Zn3NF3 (Pm-3m)
functional: PET-MAD-S 1.6 (machine-learned potential)
speed of sound (longitudinal, polycrystalline): 6.099 km s⁻¹
shear sound speed (polycrystalline): 3.180 km s⁻¹
Debye temperature (elastic): 477.2 K

ordered Hf0.5Ti0.5W2 (F-43m)
functional: RPA@r2SCAN
E_f: 0.0 eV per atom

Mn3Co4Ge (I4/mmm)
functional: DFT (r2SCAN)
mean atomic volume: 11 Å^3/atom

AcLaTl2S4 (P2/m)
functional: HSE12s
shear sound speed (polycrystalline): 1.875 km s⁻¹
Debye temperature (elastic): 199.1 K

Mg3CaO4 (Pmmm)
functional: GLLB-SC
theoretical band gap Eg: 7.6 eV

AgPt (P4/nmm), using the RuPt cell parameters
functional: hybrid DFT (HSE06)
lowest ω_opt(Γ) (< 0 if imaginary): 106.8 cm⁻¹

LuZn2In (Fm-3m)
functional: PET-OMat-S (machine-learned potential)
E_f: -0.3 eV per atom

BaCa2Bi2 (P-3m1)
functional: DFT (LDA)
E_f: -1.0 eV per atom

BeAu2SiS4 (I-4)
functional: EV93
one-third of the trace of the high-frequency dielectric tensor: 7.633
mean long-wavelength refractive index: 2.763

Ta3W2Ru (P4/mmm)
functional: SevenNet-0 (machine-learned potential)
G_Hill: 37.37 GPa
aggregate Young's modulus Y (VRH): 106.8 GPa
elastic modulus C11: 297.1 GPa
elastic modulus C12: 228.9 GPa
elastic modulus C13: 227.4 GPa
elastic modulus C33: 281.1 GPa

YPSe4 (P-1)
functional: DFT (LDA)
remark: doubtful: it includes the strain energy of another functional's geometry
E_f: -0.8 eV per atom

ordered InP0.75Sb0.25 (Amm2), -0.75% (100) biaxial strain
functional: DFT (r2SCAN)
first-shell In bond distance (max.): 2.747 Å
perpendicular strain ε⊥ along the (100) normal: 0.553 %

Na2Mg2PBi (P4mm)
functional: DFT (PBEsol)
remark: without LO-TO splitting
highest-frequency Γ mode without LO–TO splitting: 306 cm⁻¹

NbMoGe4 (C2/m)
functional: DFT (PBEsol)
lowest ω_opt(Γ) (< 0 if imaginary): 147.1 cm⁻¹

La2In2Si3Ge (P3m1)
functional: MACE-MPA-0 (machine-learned potential)
mean atomic volume: 24 Å^3/atom

CaMnSi2O6 (R-3), ε_[11-20] = -1%, uniaxial
functional: DFT (r2SCAN)
net magnetization: 0.5 μB/atom

NaLuO2 (P63/mmc), +2% uniaxial strain along [1-100]
functional: DFT (r2SCAN)
static relative permittivity: 14

NbO-type WN, +2% biaxial strain parallel to (001), zero out-of-plane strain
functional: hybrid DFT (HSE06)
density of states within about 0.2 eV of the Fermi energy: 0.210 states/eV per atom
total energy per atom referenced to zero strain: 27.28 meV/atom
avg. in-plane stress (+ = tension): 18.30 GPa

Cs2AcLaS4 (P2/m)
functional: DFT (r2SCAN)
E_f: -2.2 eV per atom

MgHg3SeTe3 (Amm2)
functional: optPBE-vdW
E_f: -0.3 eV per atom

ordered Sn0.25Ge0.75 (R3m)
functional: DFT (PBEsol)
E_f: 0.0 eV per atom

PbZnSnS3 (P3m1)
functional: vdW-DF-cx
remark: doubtful: it includes the strain energy of another functional's geometry
E_f: -0.7 eV per atom

WRh2Al (I4/mmm)
functional: MACE-MPA-0 (machine-learned potential)
E_f: -0.4 eV per atom

Sr4GeSeI2 (P2/m)
functional: DFT (r2SCAN)
effective mass of electrons: 0.35 mₑ

Zr2TaMo3 (P2/m)
functional: MS-PBEl
theoretical band gap Eg: 0.0 eV

Li4Cu (I4/mmm)
functional: hybrid DFT (HSE06)
compression modulus: 19 GPa

Mg2ZnN2 (I4/mmm), -1.2% (100) biaxial strain
functional: DFT (LDA)
total energy per atom referenced to zero strain: 3.900 meV/atom
avg. in-plane stress (+ = tension): -4.575 GPa

L12 TiRh3, ε_[111] = +3%, uniaxial
functional: LDA (VWN)
density of states within about 0.2 eV of the Fermi energy: 0.971 states/eV per atom
mean Fermi velocity ⟨vF⟩: 3.900 10⁵ m/s

TaB2 (P63/mmc)
functional: hybrid DFT (HSE06)
mean atomic volume: 10 Å^3/atom
observed: TaB2 (P6/mmm): volume 8.90 Å³/atom (diffraction)

rock-salt NbC (Fm-3m), +2% (110) biaxial strain
functional: DFT (PBEsol)
EPC constant λ: 0.920
mean free path le of conduction electrons at 300 K: 3.429 nm
observed: unstrained NbC (Fm-3m): electron–phonon coupling constant 0.72

MgZn2Hg2Te5 (Imm2)
functional: DFT (LDA)
E_f: -0.4 eV per atom

La2TiNbGe2 (P-4m2), +1% (001) biaxial strain
functional: AM05
mean atomic volume: 23 Å^3/atom